{"compound": "Sc2SBr2", "space_group": "R-3m, no. 166", "method": "r2SCAN+D4", "volume per atom [A^3/atom]": 23}
{"compound": "Li4Sr3Ge2N6", "space_group": "C2/m, no. 12", "experiment": "volume = 12.94 Å³/atom (diffraction)", "method": "r²SCAN", "volume per atom [A^3/atom]": 13}
{"compound": "Nb2RuB2", "space_group": "P4/mnc, no. 128", "method": "r²SCAN", "volume per atom [A^3/atom]": 12}
{"compound": "Co3In2O8", "space_group": "C2/m, no. 12", "method": "r²SCAN", "volume per atom [A^3/atom]": 10}
{"compound": "RbScF4", "space_group": "Pmmn", "method": "r2SCAN+rVV10", "volume per atom [A^3/atom]": 16}
{"compound": "Na2Mn3O7", "space_group": "P-1, no. 2", "experiment": "volume = 11.43 Å³/atom (diffraction)", "method": "r²SCAN", "volume per atom [A^3/atom]": 11}
{"compound": "Zr3TiO8", "space_group": "P-43m, no. 215", "method": "r²SCAN", "volume per atom [A^3/atom]": 11}
{"compound": "V3Si2O8", "space_group": "Cmce", "method": "r2SCAN+U+rVV10", "volume per atom [A^3/atom]": 10}
{"compound": "Ca3TeO6", "space_group": "R-3, no. 148", "method": "r²SCAN", "volume per atom [A^3/atom]": 14}
{"compound": "HgCd2Se3", "space_group": "Imm2, no. 44", "method": "r2SCAN+rVV10", "volume per atom [A^3/atom]": 29}
{"compound": "Ga2TiO5", "space_group": "Cmcm, no. 63", "method": "r2SCAN+rVV10", "volume per atom [A^3/atom]": 11}
{"compound": "ScHfSn", "space_group": "P63/mmc", "method": "r²SCAN", "volume per atom [A^3/atom]": 22}
{"compound": "Bi2Sb2Te3", "space_group": "R-3m", "method": "r2SCAN+rVV10", "volume per atom [A^3/atom]": 33}
{"compound": "Ca2Ru3Ir2B4", "space_group": "Fmmm, no. 69", "method": "r²SCAN", "volume per atom [A^3/atom]": 14}
{"compound": "TiCuGeAs", "space_group": "P4/nmm, no. 129", "method": "r²SCAN", "volume per atom [A^3/atom]": 15}
{"compound": "La3Si6N11", "space_group": "P4bm, no. 100", "experiment": "volume = 12.59 Å³/atom (293 K, diffraction)", "method": "r²SCAN", "volume per atom [A^3/atom]": 13}